Q: What does DFT-PBE give for C1 Fe3 Ga1 [Pm-3m]?
A: The volume is 10.8 Å³/atom.

Q: What does DFT-PBE give for O6 Pb1 Sr2 Ti1 [P4/mmm]?
A: The mean electron mass is 0.20 m_e.

Task: estimate the MACE-MPA-0 (machine-learned potential) result for WMo [Cmmm] (+1.5% uniaxial strain along [001], other dimensions held).
Answer: lowest optical phonon at the zone centre (negative if imaginary) 143.9 cm⁻¹

Q: What does DFT-r2SCAN give for B1 In1 P2 [P-3m1]?
A: The energy of formation is 0.31 eV/atom.

Q: What does optB88-vdW give for scheelite SrWO4 [I41/a] (+2.4% uniaxial strain along [001])?
A: The hole mass (harmonic mean over directions) is 2.440 m_e.

In the lab, Mg (P63/mmc) shows a volume of 23.79 Å³/atom (diffraction).
Q: What does PET-MAD-S 1.6 (machine-learned potential) give for bcc Mg?
A: The volume is 22.5 Å³/atom.

Q: What does PBEsol0 give for ordered In0.25Ga0.25Al0.5Sb [P3m1] (P3m1 order with 10% unlike pairs) (remark: doubtful: it includes the strain energy of another functional's geometry)?
A: The energy relative to the P3m1 order with 20% unlike pairs is -1.264 meV/atom.

Task: estimate the RPBE result for ordered Cd0.75Hg0.25S0.25Te0.75 [Pm].
Answer: shear modulus (Hill average) 13.51 GPa, Young's modulus (Hill average) 36.29 GPa, Poisson's ratio (Hill average) 0.344, longitudinal speed of sound in a polycrystal 3.138 km/s, transverse speed of sound in a polycrystal 1.532 km/s and elastic Debye temperature 157.6 K

Task: estimate the DFT-r2SCAN result for C1 F1 Na1 O3 Zn1 [P-6m2] (at 2 GPa).
Answer: volume 10.9 Å³/atom

Q: What does DFT (LDA) give for La1 Mn1 P1 S1 [P4/nmm] (at 8 GPa)?
A: The density of states within about 0.2 eV of the Fermi level is 0.637 states/eV per atom, the spin polarisation near the Fermi level is -4.57 % and the largest spin moment on one atom is 1.377 μB.

Task: estimate the PET-OMAD-S (machine-learned potential) result for Heusler LiPd2Ge [Fm-3m] (remark: without LO-TO splitting).
Answer: top optical phonon 411 cm-1

Task: estimate the PW91 result for LaYAl2O6 [P4/mmm] (remark: doubtful: it includes the strain energy of another functional's geometry).
Answer: energy of formation -3.27 eV/atom

Q: What does DFT-PBEsol give for Co1 Fe1 Ni5 Pd1 [P4/mmm]?
A: The density is 9.559 g/cm³, the mean distance to the nearest neighbour is 2.465 Å, the lattice constant a is 3.564 Å, the lattice constant c is 7.038 Å and the mean distance from the Co site to its 12 nearest neighbours is 2.472 Å.

Task: estimate the GFN1-xTB (tight binding) result for ordered WS0.5Se1.5 [P-6m2].
Answer: volume 18.3 Å³/atom

Q: What does DFT-PBEsol give for cubic GeS [Fm-3m] (at 10 GPa) (remark: doubtful; without LO-TO splitting)?
A: The top optical phonon is 94 cm-1.

Q: What does DFT-PBEsol give for Co2 Ir1 Pd1 Si4 [Pm]?
A: The volume is 12.9 Å³/atom.